First-principles data

holmium orthoferrite (HoFeO3); PBEsol; V/N: 10.8 A^3/atom [experiment: volume = 11.22 Å³/atom (diffraction)]
hexagonal Laves phase ZrAl2; RPBE; V/N: 18.1 A^3/atom
tetragonal Cs5P5Se12 (space group P-4); r²SCAN+D3; V/N: 33.2 A^3/atom [experiment: volume = 33.46 Å³/atom (292 K, diffraction)]
PbCl2-type ThS2 (space group Pnma); HSE06+D3; V/N: 21.4 A^3/atom [experiment: volume = 22.25 Å³/atom (diffraction)]
AgCd2GaS4 (space group Pmn21); r2SCAN; V/N: 23.5 A^3/atom [experiment: volume = 23.30 Å³/atom (293 K, diffraction)]
hexagonal TaSi2; PET-MAD (a learned potential that was trained on r²SCAN), at its own relaxed structure and not DFT's; V/N: 14.2 A^3/atom [experiment: volume = 14.47 Å³/atom (diffraction)]
tetragonal KO2 (space group I4/mmm); r2SCAN; V/N: 17.0 A^3/atom [experiment: volume = 18.16 Å³/atom (diffraction)]
hcp Tc (space group P6_3/mmc); vdW-DF2; V/N: 15.5 A^3/atom [experiment: volume = 14.30 Å³/atom (diffraction)]
LaPO4 (space group P21/c); PBEsol; V/N: 12.7 A^3/atom [experiment: volume = 12.66 Å³/atom (diffraction)]
ferroelectric LiNbO3 (space group R3c); vdW-DF2; V/N: 11.2 A^3/atom [experiment: volume = 10.62 Å³/atom (diffraction)]
cubic perovskite KMnF3 (space group Pm-3m); HSEsol; V/N: 14.3 A^3/atom [experiment: volume = 14.68 Å³/atom (240 K, diffraction)]
B2 LaAg; PBE; V/N: 28.1 A^3/atom [experiment: volume = 26.58 Å³/atom (diffraction)]
cubic LaV2Al20 (space group Fd-3m); vdW-DF-cx; V/N: 16.7 A^3/atom [experiment: volume = 16.99 Å³/atom (293 K, diffraction)]
lacunar spinel GaNb4S8; LAK; V/N: 20.4 A^3/atom [experiment: volume = 19.15 Å³/atom (50 K, diffraction)]
monoclinic CsBiGeS4 (space group P2_1/c); r²SCANh; V/N: 29.8 A^3/atom [experiment: volume = 28.72 Å³/atom (153 K, diffraction)]
triclinic CuWO4 (space group P-1); r²SCANh; V/N: 11.1 A^3/atom [experiment: volume = 11.02 Å³/atom (diffraction)]
orthorhombic CsTmZnTe3 (space group Cmcm); PBE+D3; V/N: 34.5 A^3/atom [experiment: volume = 34.86 Å³/atom (153 K, diffraction)]
triclinic KAg2SbS3 (space group P-1); LAK; V/N: 26.6 A^3/atom [experiment: volume = 24.70 Å³/atom (293 K, diffraction)]
orthorhombic KY(TeO3)2 (space group Pnma); r²SCANh; V/N: 17.5 A^3/atom [experiment: volume = 17.39 Å³/atom (298 K, diffraction)]
LaCu2 (space group P6/mmm); revPBE; V/N: 21.6 A^3/atom [experiment: volume = 20.81 Å³/atom (diffraction)]
Cs3Bi2I6Cl3 (space group P-3m1); r2SCAN; V/N: 43.6 A^3/atom
orthorhombic BaEr2ZnO5 (space group Pnma); PBE+D3; V/N: 13.5 A^3/atom [experiment: volume = 13.61 Å³/atom (diffraction)]
rhombohedral NdAlO3; HSE06+D3; V/N: 10.3 A^3/atom [experiment: volume = 10.69 Å³/atom (diffraction)]
α-Bi2O2(SeO3); HSE06; V/N: 16.5 A^3/atom [experiment: volume = 15.91 Å³/atom (293 K, diffraction)]